crystal & space group & theory & volume [Å³ per atom] & expt. \\
\hline
LiFe3O5 (lithium iron oxide) & P21, #4 & DFT (PBE) & 13.5 & - \\
Nb4HfBC4 & R-3m, #166 & DFT (r2SCAN) & 11.7 & - \\
Pa2Mo2O11 (protactinium molybdenum oxide) & Pmm2, #25 & DFT (r2SCAN) & 23.8 & - \\
Cs2PbSeBr6 & I4/m & r2SCAN+rVV10 & 37.8 & - \\
scheelite-type LaAsO4 & - & DFT (PBE) & 13.7 & - \\
LiTiO(PO4) & Pnma & DFT (r2SCAN) & 10.7 & volume 10.67 Å³/atom (diffraction) \\
Heusler Ni2MnGe & Fm-3m & r2SCAN+rVV10 & 11.9 & - \\
NaOH & C2/c, #15 & DFT (PBE) & 11.4 & NaOH (P21/m): volume 10.98 Å³/atom (diffraction) \\
Cs4Pb9 intermetallic & I4mm, #107 & DFT (r2SCAN) & 47.7 & - \\
LiNbF6 (lithium niobium fluoride) & R-3, #148 & DFT (r2SCAN) & 13.3 & - \\
NbNBr & R-3m, #166 & r2SCAN+rVV10 & 17.4 & - \\
ThFeSi (thorium iron silicide) & I41md, #109 & DFT (r2SCAN) & 20.3 & - \\
LiMnGe2O6 & C2/c & DFT (r2SCAN) & 10.7 & - \\
AcAgAs2 & P4/nmm & DFT (r2SCAN) & 24.4 & - \\
Co2P3O11 & Amm2, #38 & r2SCAN+U & 12.0 & - \\
Ba2BiF & P21/c & DFT (r2SCAN) & 35.9 & - \\
RbLuO2 & R-3m & hybrid DFT (HSE06) & 16.4 & volume 15.98 Å³/atom (diffraction) \\
Cs2MgH4 & I4/mmm & DFT (PBE) & 20.2 & Cs2MgH4 (Pnma): volume 23.59 Å³/atom (diffraction) \\
Ti5K2O8N2 & C2/m, #12 & r2SCAN+rVV10 & 12.2 & - \\
KCdBi intermetallic & P4/nmm, #129 & DFT (PBE) & 35.2 & - \\
BaFeO3 & R3m & r2SCAN+U & 13.2 & volume 13.08 Å³/atom (293 K, diffraction) \\
TaPdGa intermetallic & F-43m, #216 & DFT (r2SCAN) & 17.8 & - \\
Li2MgHfO4 & I-4m2 & r2SCANh & 9.7 & - \\
Re4CoAl4 intermetallic & I4mm, #107 & DFT (r2SCAN) & 13.7 & - \\